Within r2SCAN meta-GGA, MgY2Ag (space group I-4m2) is found to have a V/N of 25.8 Å^3/atom.

Within r2SCAN meta-GGA, Kr (space group Fm-3m) (at 4 GPa) is found to have a calculated electronic band gap of 8.38 eV. In the lab, Kr (solid) at ambient pressure shows a band gap of 11.6 eV (ionization to conduction band bottom).

Rb3NbSeTe3 (space group R3m) was studied in HSE06 hybrid DFT, where its V/N equals 42.8 Å^3/atom.

Within rMS-RPBEl, Ir2Pt7 (space group P-31m) is found to have a V/N of 14.7 Å^3/atom.

Within HSE06 hybrid DFT, ZnSb2O6 (space group C2) (on the lattice of ZnV2O6) (remark: doubtful: the cells may differ in a second way, such as a distortion that only some of them made, so their differences needn't come from the stated change) is found to have a calculated min. direct gap of 2.668 eV and a median energy of optical transitions of 8.481 eV. Experiment gives unstrained ZnSb2O6 (P42/mnm) a band gap of 3.31 eV (single crystal, 295 K, UV-vis absorption edge).

Within EAM (force field), PdNi7 (space group P-6m2) is found to have a V/N of 11.6 Å^3/atom.

CoNiZrSi2 (space group F222) was studied in r²SCAN+rVV10, where its mean density of states in a window of roughly ±0.4 eV centred on EF equals 0.623 states/eV per atom.

Within LDA (VWN), Mg4AgAl3 (space group P4/mmm) is found to have a mean density of states in a window of roughly ±0.2 eV centred on EF of 0.370 states/eV per atom.